Calculated properties

[HSE] MoCs₂O₂S₂ [No. 15]: calculated lowest direct bandgap = 3.467 eV
[vdW-DF-cx] (112̄0) B₂PSb surface [No. 160], 6.9 Å slab: calculated lowest direct bandgap = 0.643 eV
[r²SCAN] (110) SnAg₂Te₃ surface [No. 36], 13.5 Å slab: calculated lowest direct bandgap = 0.743 eV
[HISS] Cs₅F₄Cl [No. 12]: calculated lowest direct bandgap = 7.136 eV
[r²SCAN] SnCl₂ [No. 12], nanosheet, 2-layer slab: calculated lowest direct bandgap = 2.973 eV [experimental value: bulk SnCl2 (Pnma): band gap 3.9 eV]
[HISS+SOC] (110) RbCs₂AsF₆ surface [No. 225], 6.6 Å slab: calculated lowest direct bandgap = 5.798 eV
[HISS] (001) InKGe₂O₆ surface [No. 15], 10.9 Å slab: calculated lowest direct bandgap = 4.053 eV
[HSE] CaZnPH [R-3m], (11-20) surface, 9.9 Å film: calculated lowest direct bandgap = 1.916 eV
[mTASK] BiInSe3 [Pnma], (100) surface, 14.7 Å film: calculated lowest direct bandgap = 1.931 eV
[HSE] AgSbS2 [Pnma], (100) surface, 9.3 Å film: calculated lowest direct bandgap = 1.655 eV [experimental value: bulk AgSbS2 (miargyrite, monoclinic, Cc): band gap 1.72 eV (powder, diffuse reflectance spectroscopy)]
[HISS+SOC] PbSrSe₂ [No. 123]: calculated lowest direct bandgap = 0.574 eV, orientationally averaged effective hole mass (harmonic average) = 0.096 mₑ
[HISS] Ga₃InTeSe₃ [No. 8]: calculated lowest direct bandgap = 1.683 eV, orientationally averaged effective hole mass (harmonic average) = 0.346 mₑ
[HSE] SrSnF6 [Fm-3m], (001) surface, 17.5 Å film: calculated lowest direct bandgap = 7.444 eV
[HSE] GaVO4 [C2/m], (001) surface, 6.2 Å film: calculated lowest direct bandgap = 3.900 eV
[HSE] (100) La₂OSe₂ surface [No. 36], 4.2 Å slab: calculated lowest direct bandgap = 3.703 eV
[HSE] (110) BiGaPt₂Zr₂ surface [No. 122], 8.9 Å slab: calculated lowest direct bandgap = 0.230 eV
[LDA] PbSnSTe [P21/m], (010) surface, 4.3 Å film: calculated lowest direct bandgap = 1.351 eV
[TASK] KAgC2 [P4/mmm], (110) surface, 12.0 Å film: calculated lowest direct bandgap = 3.599 eV
[HSE] GaIn₄P₄Sb [No. 44]: calculated lowest direct bandgap = 0.836 eV
[HISS] (001) Bi₂SO₆ surface [No. 15], 3.9 Å slab: calculated lowest direct bandgap = 5.682 eV
[LDA] Re2S3Se [P-1], sheet, 2 layers: calculated lowest direct bandgap = 1.171 eV
[HSEsol] Al₂Ga₃NP₄, thin film exposing the (010) face, approximately 8 Å thick, indexed in the unit cell of the ordered structure: calculated lowest direct bandgap = 2.294 eV
[BEEF-vdW] Ca2BiF [P21/c], (001) surface, 10.3 Å film: calculated lowest direct bandgap = 1.467 eV
[sX-LDA] Pt₂S₃Se [No. 11]: calculated lowest direct bandgap = 0.854 eV
[HISS+SOC] ZrMg₂O₄ [No. 12]: calculated lowest direct bandgap = 6.448 eV
[HSE] (100) Cd₄MgSe₅ surface [No. 82], 14.4 Å slab: calculated lowest direct bandgap = 1.544 eV
[HSE] (100) Cu₂AgPSe₄ surface [No. 121], 5.7 Å slab: calculated lowest direct bandgap = 2.452 eV
[HSE] (001) Ba₄SiCl₄ surface [No. 12], 9.7 Å slab: calculated lowest direct bandgap = 1.053 eV
[LDA] (112̄0) CuRb₂Cs₃Sb₂ surface [No. 166], 12.5 Å slab: calculated lowest direct bandgap = 0.205 eV
[HISS] RbAg2Cl3, (010) film, about 8 Å thick (on the ordered crystal's own axes), with Au for the outermost Ag: calculated lowest direct bandgap = 2.740 eV
[HSE06+D3(BJ)] gray As [R-3m], sheet, 1 layer: calculated lowest direct bandgap = 2.871 eV [experimental value: bulk As (black arsenic, Cmce): band gap 0.3 eV (direct, bulk)]
[r²SCAN] Ba3IrC3N3 [P63/m], (0001) surface, 11.4 Å film: calculated lowest direct bandgap = 0.558 eV